Calculated properties

With HSE06 with spin-orbit coupling, we obtain for ZnInGa₂As₃Te (space group Pc) an offset of the smallest direct gap above the band gap from the HSE06 hybrid functional with spin-orbit interaction of 0.00 eV.
With r²SCAN, we obtain for Hf₅Si₃ (space group I4/mcm) a crystallographic density Dx of 11.11 g cm⁻³, a formation energy with respect to competing phases of 79 meV per atom, a cohesive energy Ec of 6.47 eV atom⁻¹ and a total DOS at the Fermi energy of 0.95 per eV per atom. Experiment gives Hf5Si3 (P63/mcm) a density of 10.837 g/cm³ (X-ray).
With HSE, we obtain for Ca₉Ge₂S₈ (space group P2) a calculated minimum vertical gap between the valence and conduction bands of 1.63 eV and a calculated fundamental gap including spin–orbit effects of 1.58 eV.
Calculations on pseudowollastonite-type SrGeO₃ with r²SCAN yield a bulk modulus of 71 GPa. Experimentally, SrGeO3 (Pm-3m) has a bulk modulus of 194 GPa (powder X-ray diffraction in a diamond anvil cell).
With r²SCAN+DMFT on the frontier bands at 600 K, we obtain for AlTiO3 (space group R-3) (bands: r2scan, kelvin: 600) an instantaneous local magnetic moment along one axis from DMFT on the frontier bands of 1 Bohr magnetons.
With r²SCAN+rVV10, we obtain for Sr₄YAlO₆Cl₂ (space group Pmma) a formation energy with respect to competing phases of 32 meV per atom.
With r²SCAN, we obtain for the MgSc₆Hf(AsO₄)₈(102) surface (space group I4̄2m) a surface energy per unit area of 1.75 J m⁻².
Calculations on Cs6TaO4 (space group C2221) with r²SCAN+rVV10 (remark: the magnetic order is undecided) yield a net magnetic moment μ of 0.06 Bohr magnetons per atom.
With r²SCAN, we obtain for A15 Mo3Si (space group Pm-3n) (slab: large) an O adsorption energy (r2SCAN) of -1.64 eV.
With r²SCAN, we obtain for the TiNbMoN₃(101̄1) surface (space group R3c) a surface energy per unit area of 2.59 J m⁻².
With r²SCAN, we obtain for La₅Si₃O₁₃ (space group P6₃/m) an elongation of the crystal's equilibrium form of 1.47, a flatness of the minimum-surface-energy crystal shape of 1, a relative area of the most exposed facet family in the Wulff construction of 67 %, a mean specific surface energy of the Wulff polyhedron of 0.61 J m⁻², a ΔEf (5 nm particle) of -3.425 eV atom⁻¹ and a Wulff shape sphericity Ψ of 0.90.
Calculations on IrTe2 (space group Pa-3) with r²SCAN+rVV10 yield a net magnetic moment μ of 0.00 Bohr magnetons per atom.